* MgIn2S4 (No. 227): PBEsol volume 22 Å³/atom; vs measured: volume = 21.80 Å³/atom (diffraction)
* MoAg (No. 51): PET-OMAD-S (machine-learned potential) volume 16 Å³/atom
* D022 NbAl3, -1% uniaxial strain along [110]: PBEsol volume 16 Å³/atom
* Na2LiF3 (Immm): PET-MAD-S 1.6+D3(BJ) (machine-learned potential) volume 11 Å³/atom
* Si3C5 (No. 215): PBEsol volume 9 Å³/atom
* KAs4O6Cl (P6/mmm): PBEsol volume 18 Å³/atom; vs measured: volume = 17.68 Å³/atom (diffraction)
* CrB-type NbB (No. 63), -1% uniaxial strain along [010]: PBEsol volume 11 Å³/atom; vs measured: unstrained NbB (Cmcm): volume = 11.39 Å³/atom (diffraction)
* NbVC2 (No. 187): PET-OMat-S (machine-learned potential) volume 12 Å³/atom
* ferroelectric LiNbO3 (R3c): PBEsol volume 11 Å³/atom; vs measured: volume = 10.63 Å³/atom (293 K, diffraction)
* wurtzite ZnS (P63mc), -2% biaxial strain in the (11-20) plane: Stillinger-Weber (force field) volume 19 Å³/atom; vs measured: unstrained ZnS (P63mc): volume = 19.81 Å³/atom (diffraction)
* AgMo3 (No. 123): r2SCAN volume 16 Å³/atom
* rock-salt LaTe (No. 225): r2SCAN volume 34 Å³/atom; vs measured: volume = 33.22 Å³/atom (diffraction)